Simulation summary

## BaCuTeF in P4/nmm
r2SCAN+rVV10 results
calculated energy band gap: 1.17 eV
lab value: band gap 2.3 eV (298 K, bulk sample)

## BaLa2S4 in I-42d
HSE06 hybrid DFT results
calculated energy band gap: 3.00 eV

## cubic Tl2SnCl6 (thallium hexachlorostannate) in Fm-3m, No. 225
HSE06 hybrid DFT results
calculated energy band gap: 3.46 eV

## Ag2HgSiS4 in I-42m
HSE06 hybrid DFT results
calculated energy band gap: 1.53 eV

## foordite tin niobate
G0W0 with spin-orbit coupling results
calculated energy band gap: 3.07 eV
lab value: optical gap 2.3 eV (powder, diffuse reflectance)

## tetragonal Cu2BeSiTe4 in I-42m, No. 121
r2SCAN meta-GGA results
calculated energy band gap: 0.32 eV

## trigonal Ga2Al4O9 in P-3c1, No. 165
HSE06 hybrid DFT results
calculated energy band gap: 6.63 eV

## orthorhombic HgCr2Se3S in Imm2, No. 44
HSE06 hybrid DFT results
calculated energy band gap: 0.54 eV

## cubic Nb3Rh in Pm-3n, No. 223
r2SCAN meta-GGA results
calculated energy band gap: 0.00 eV
lab value: band gap 0 eV (a metal, no gap)

## Chevrel phase CaMo6S8
r2SCAN meta-GGA results
calculated energy band gap: 0.00 eV
lab value: band gap 0 eV (Chevrel phase, a metal, no gap)

## tetragonal Zn2OSe in I-42d, No. 122
r2SCAN meta-GGA results
calculated energy band gap: 1.15 eV

## cubic BaYTl2 in Fm-3m, No. 225, spin-paired calculation
r2SCAN meta-GGA results
calculated energy band gap: 0.00 eV

## monoclinic TeSe3O9 in Cc, No. 9
HSE06 hybrid DFT results
calculated energy band gap: 3.66 eV

## orthorhombic CaFeO(AsO4) in P212121, No. 19
HSE06 hybrid DFT results
calculated energy band gap: 3.40 eV

## hexagonal Sc2GeN in P63/mmc, No. 194
HSE06 hybrid DFT results
calculated energy band gap: 0.00 eV

## triclinic Y4Zr3O12 in P-1, No. 2
HSE06 with spin-orbit coupling results
calculated energy band gap: 5.83 eV

## orthorhombic MgHgSe2 in Pmn21, No. 31
HSE06 hybrid DFT results
calculated energy band gap: 1.32 eV

## ScTiO in P4/nmm
r2SCAN meta-GGA results
calculated energy band gap: 0.00 eV

## BaB4O7 in Pnma
HSE06 hybrid DFT results
calculated energy band gap: 8.39 eV

## Cd5TeSe4 in I-4
G0W0 with spin-orbit coupling results
calculated energy band gap: 1.50 eV
lab value: CdSe0.8Te0.2 (alloy, P63mc): band gap 1.56 eV (film, optical absorption)

## tetragonal MnCo in P4/mmm, No. 123
r2SCAN meta-GGA results
calculated energy band gap: 0.00 eV

## orthorhombic MgCdO2 in Pna21, No. 33
r2SCAN meta-GGA results
calculated energy band gap: 1.90 eV

## Ag2Al2Te3S in C2
HSE06 hybrid DFT results
calculated energy band gap: 2.13 eV

## Rb2Te5 in C2/m
HSE06 hybrid DFT results
calculated energy band gap: 0.83 eV